Calculated properties

Formula, Symmetry, System, lab value, Functional, Remark, Result
Li2Rh3Si5(011) surface, Ibam, -, -, r2SCAN, -, surface energy 1.26 J/m²
Ra2TiSi2O8, P4bm, -, -, HSE06, -, calculated band gap 5.73 eV
Y2RhAg, Fm-3m, (211) surface, -, PBEsol, -, surface energy 1.28 J/m²
GaO, Aea2, temperature: 300, -, Boltzmann equation in r2SCAN, -, "mean lattice thermal conductivity at 300 K by the Boltzmann equation in r2SCAN 23.77 W/(m K); lattice thermal conductivity in r2SCAN at 300 K in the worst direction 20.9 W/(m K); ratio of the best direction's lattice thermal conductivity to the worst's at 300 K by the Boltzmann equation in r2SCAN 1.24; mean width of the phonons, as a share of their frequency, at 300 K by the Boltzmann equation in r2SCAN 0.67 %; share of the lattice thermal conductivity that is tunnelling between modes at 300 K by the Boltzmann equation in r2SCAN 0.54 %"
1T'''-MoS2, -, -, -, a fit to the RPA's screening (on r2SCAN's bands), -, inverse range of the screening 1.35 Å⁻¹
Ba2Ta6Nb9O32, R-3, "gap: HSE06, wavelength: 248, period: 100, width: 30, height: 150", -, "r2SCAN, with independent particles", -, film's refractive index n at 248 nm 2.89; film's extinction coefficient k at 248 nm 1.32
Ga2Te3, I-42d, "temperature: 600, bands: hse06, carriers: holes, doping: 19", -, phonons at Γ and the response to a field (r2SCAN+rVV10), -, "static permittivity, as AMSET was given it 14.1; polar phonon's effective energy 17 meV"
Fe3O5, C2/c, -, -, r2SCAN+U, -, density 4.99 g/cm³; energy above competing phases 88 meV/atom; states at Fermi level 0.01 per eV per atom
KNbO2F, P4/mmm, -, "KNbO2F (cubic perovskite, Pm-3m): density 4.67 g/cm³ (X-ray density)", r2SCAN, -, density 4.45 g/cm³; energy above competing phases 126 meV/atom; cohesive energy 5.53 eV/atom; states at Fermi level 0.15 per eV per atom
LN-type ZnSnO3(11-26) surface, -, -, -, r2SCAN, may be polar, surface energy 1.64 J/m²
InV3O8, P1, -, -, r2SCAN+U, -, bulk modulus 139 GPa
CrN, P-6m2, NSP calculation, CrN (Fm-3m): volume 8.92 Å³/atom (diffraction), r2SCAN, -, volume 7.9 Å³ per atom